Formula, Symmetry, Case, Functional, Remark, Volume [Å³ per atom], expt.
alpha-SnO, -, [110] axis strained uniaxially by +2.4%, HSE06+D3(BJ), -, 16.8, unstrained SnO (P4/nmm): volume = 17.48 Å³/atom (diffraction)
Co2Pt3Ni3, Pm, -, HSE06, -, 13.4, -
In3Sc2N5, C2/m, -, r2SCAN, -, 12.2, -
TaNb6Au, Amm2, -, PBEsol, -, 17.4, -
YInCO, R-3m, -, SevenNet-0 (machine-learned potential), -, 16.0, -
TiNb2, Cmcm, ε_biax = +2% in the (100) plane, PBEsol, -, 17.4, -
Mo2P3, C2/m, -, PBEsol, -, 14.9, -
TiHf5NiPt, Pmm2, -, r2SCAN, -, 18.5, -
Zr2CoSi2, C2/m, [001] axis strained uniaxially by -0.75%, PBEsol, -, 15.5, -
SrNb2O6, P-31m, at 7.5 GPa, r2SCAN, -, 13.4, SrNb2O6 (P21/c) at ambient pressure: volume = 13.18 Å³/atom (diffraction)
Co3AlCu2, Amm2, -, EAM (force field), -, 12.2, -
Mn3Ge, Pm-3m, 120° spin structure, PBEsol, -, 12.1, -
In2GaPAs2, I-4m2, -, PBEsol, -, 25.4, -
Al3B5N8, P-6m2, P = 4 GPa, rev-vdW-DF2, -, 10.1, -
C2H6Br2SSe, P2_1/c, P = 1 GPa, r2SCAN+D3(BJ), -, 14.0, "C2H6Br2SSe (P21/c) at ambient pressure: volume = 14.88 Å³/atom (100 K, diffraction)"
Sr3TiAl2O9, P-3m1, [0001] axis strained uniaxially by +3%, CHGNet 0.3.0 (machine-learned potential), -, 11.7, -
Cr3Al, Pm-3n, -, r2SCAN, -, 11.8, -
TiAu4, Pnma, -, PET-MAD-S 1.6 (machine-learned potential), -, 17.1, -
CeN, Fm-3m, ε_biax = -1% in the (111) plane, LAK, -, 16.4, unstrained CeN (Fm-3m): volume = 15.73 Å³/atom (diffraction)
FrK2Au3Sb2, R-3m, -, PET-MAD-S 1.6 (machine-learned potential), -, 33.0, -
ZnTe, P6_3mc, ε_biax = +2% in the (0001) plane, r2SCAN, -, 29.4, unstrained ZnTe (F-43m): volume = 28.22 Å³/atom (diffraction)
ReFeCoGe, F-43m, -, PBEsol, -, 12.3, -
Y2ScAlN4, C2/m, +2% uniaxial strain along [010], PBEsol, -, 12.2, -
PbHg3S2Se2, Fmm2, -, r2SCAN, -, 29.9, -
SnGe3S4, Pmmm, -, SevenNet-0 (machine-learned potential), -, 21.4, -
CH4, I-43m, P = 1.5 GPa, rVV10, doubtful: two programs disagree under rVV10, 7.5, -
HfZr2Ge2, P3m1, -, r2SCAN, -, 22.5, -
SiI3At, Pmn2_1, -, rev-vdW-DF2, -, 43.1, -
Sr4In5La, P4/mmm, -, r2SCAN+rVV10, -, 32.3, -
Fe2Co3Pt, P-3m1, [0001] axis strained uniaxially by +1.2%, EAM (force field), -, 11.5, -
In4N3P, Cm, -, PBEsol, -, 17.7, -
Sn2S3, C2/m, -, PBEsol, -, 23.8, Sn2S3 (Pnma): volume = 23.28 Å³/atom (diffraction)